{"compound": "HfPd4AuZn2", "space_group": "R-3m", "method": "SevenNet-l3i5 (machine-learned potential)", "average volume per atom [A^3/atom]": 16}
{"compound": "InGa2AlAs4", "space_group": "#6", "system": "+0.8% uniaxial deformation along [010]", "method": "PBEsol", "average volume per atom [A^3/atom]": 24}
{"compound": "Zr2CTe", "space_group": "#194", "method": "SevenNet-0 (machine-learned potential)", "formation energy per atom [eV atom⁻¹]": -0.9}
{"compound": "HfSi3C3Sn", "space_group": "#8", "method": "PBE", "average volume per atom [A^3/atom]": 14}
{"compound": "Pb2Sn2TeSSe2", "space_group": "#123", "system": "-0.75% biaxial strain parallel to (100)", "method": "r²SCAN", "average volume per atom [A^3/atom]": 29}
{"compound": "CdMnSe2", "space_group": "#8", "system": "uniaxial strain ∥ [001]: +2.25%, transverse dimensions constant", "method": "PBEsol", "effective mass of electrons [m_0]": 0.15}
{"compound": "TiLi2Al", "space_group": "#225", "method": "r²SCAN", "average volume per atom [A^3/atom]": 15}
{"compound": "purple plague (AuAl2)", "space_group": "#225", "system": "at p = 1.5 GPa", "method": "rSCAN", "electronic density of states near the Fermi level (within about 0.2 eV) [states/eV per atom]": 0.287, "average electron speed at the Fermi level [10⁵ m/s]": 11.39}
{"compound": "SrRuO3", "space_group": "#140", "system": "uniaxial strain ∥ [100]: +1.5%, transverse dimensions constant", "method": "PBEsol", "electronic density of states near the Fermi level (within about 0.2 eV) [states/eV per atom]": 0.539, "spin polarization near EF [%]": -21.30, "largest atomic spin magnetic moment [Bohr magnetons]": 0.876, "strain energy [meV/atom]": 2.077, "uniaxial normal stress (compression negative) [GPa]": 3.968, "experimental value": "SrRuO3 (Pnma): ordered moment 1.4 μB (for Ru, at a low temperature, by neutron diffraction, on a powder)"}
{"compound": "LaSbSc2O6", "space_group": "#155", "method": "PBE", "remark": "doubtful: it includes the strain energy of another functional's geometry", "formation energy per atom [eV atom⁻¹]": -2.9}
{"compound": "LiNaO", "space_group": "P4/nmm", "system": "-2.4% biaxial strain in the (001) plane", "method": "WC", "strain energy [meV/atom]": 4.651, "avg. in-plane stress (+ = tension) [GPa]": -3.080}
{"compound": "HfO2", "space_group": "#137", "system": "+2% biaxial strain parallel to (001)", "method": "r²SCAN", "remark": "without LO-TO splitting", "highest Γ-point phonon frequency [cm^-1]": 661, "experimental value": "unstrained HfO2 (P21/c): highest zone-centre phonon 773 cm⁻¹ (Raman scattering)"}
{"compound": "Eu4PdIn12", "space_group": "Im-3m", "method": "PBE+U", "average volume per atom [A^3/atom]": 27}
{"compound": "ZnSiN2", "space_group": "#160", "method": "PBE+D2", "remark": "without LO-TO splitting", "highest Γ-point phonon frequency [cm^-1]": 1002}
{"compound": "Sc2InBN4", "space_group": "#156", "method": "PET-OMAD-S (machine-learned potential)", "average volume per atom [A^3/atom]": 13}
{"compound": "TiNbSi4", "space_group": "#38", "method": "PBE", "average volume per atom [A^3/atom]": 15}
{"compound": "VSiC2", "space_group": "#115", "method": "PBE", "average volume per atom [A^3/atom]": 11}
{"compound": "Sn2GePb", "space_group": "#160", "method": "PET-MAD-S 1.6 (machine-learned potential)", "isotropic shear modulus μ (Hill approximation) [GPa]": 18.12, "aggregate Young's modulus Y (VRH) [GPa]": 47.51, "single-crystal elastic constant C11 [GPa]": 70.55, "single-crystal elastic constant C12 [GPa]": 29.90, "single-crystal elastic constant C13 [GPa]": 25.57, "single-crystal elastic constant C33 [GPa]": 74.34}
{"compound": "NiAg3", "space_group": "#25", "method": "r²SCAN", "remark": "doubtful", "average electron speed at the Fermi level [10⁵ m/s]": 4.934}
{"compound": "TiSi2O6", "space_group": "#5", "system": "at p = 7.5 GPa", "method": "HSE06", "calculated Eg^dir [eV]": 6.309}
{"compound": "In3GaAl2N6", "space_group": "Cm", "method": "mBJ", "calculated Eg^dir [eV]": 1.781}
{"compound": "Na2HgI4", "space_group": "#82", "system": "-2% biaxial strain parallel to (001)", "method": "HSE06@PBE", "calculated Eg^dir [eV]": 3.194}
{"compound": "KBeSb", "space_group": "#194", "method": "PET-MAD-S 1.6 (machine-learned potential)", "formation energy per atom [eV atom⁻¹]": -0.4}
{"compound": "CoAg2Al", "space_group": "P3m1", "system": "+1.5% uniaxial strain along [11-20]", "method": "EAM (force field)", "strain energy [meV/atom]": 1.275, "uniaxial normal stress (compression negative) [GPa]": 1.715}
{"compound": "BiSbSeTe2", "system": "isolated sheet", "method": "MACE-MPA-0 (machine-learned potential)", "remark": "without LO-TO splitting", "highest Γ-point phonon frequency [cm^-1]": 191}
{"compound": "FeNiB2", "space_group": "#38", "method": "PBEsol", "remark": "doubtful: it includes the strain energy of another functional's geometry", "formation energy per atom [eV atom⁻¹]": -0.4}
{"compound": "AlB3N4", "space_group": "#44", "system": "at p = 4 GPa", "method": "r2SCAN+D3(BJ)", "effective mass of electrons [m_0]": 0.54}
{"compound": "MgY2NiLi", "space_group": "#65", "method": "LAK", "remark": "doubtful: it includes the strain energy of another functional's geometry", "formation energy per atom [eV atom⁻¹]": -0.1}
{"compound": "HfMoN2", "space_group": "#187", "method": "PBE", "remark": "doubtful: it includes the strain energy of another functional's geometry", "formation energy per atom [eV atom⁻¹]": -0.9}
{"compound": "LiPO2", "space_group": "R-3m", "method": "HSE06@PBE", "calculated Eg^dir [eV]": 2.557}
{"compound": "TaCoNi2Al2", "space_group": "#38", "method": "AM05", "formation energy per atom [eV atom⁻¹]": -0.4}
{"compound": "AgCl", "space_group": "#186", "method": "WC", "calculated Eg^dir [eV]": 1.058, "experimental value": "AgCl (phase not stated): smallest direct gap 5.46 eV (4.2 K, exciton peak plus binding energy, optical absorption)"}